PtCu₃ in Pmmm, No. 47
functional: LDA
average volume per atom: 11.9 Å^3/atom

Heusler TiFe₂Sn in Fm3̄m, No. 225, +3.38% shear deformation between [001] and [110]
functional: GGA-PBE
energy difference ΔE with respect to the unstrained lattice: 5.296 meV/atom
σ_shear: 3.669 GPa

wurtzite GaP in P63mc
functional: LDA
theoretical bandgap: 1.22 eV
experimental value: GaP (wurtzite, P63mc): band gap 2.13 eV (nanostructure, 4 K)

WMoO₆ in P4/n, No. 85, [100] axis strained uniaxially by -1.5%
functional: vdW-DF-cx
energy difference ΔE with respect to the unstrained lattice: 1.646 meV/atom
tension-positive uniaxial stress: -2.638 GPa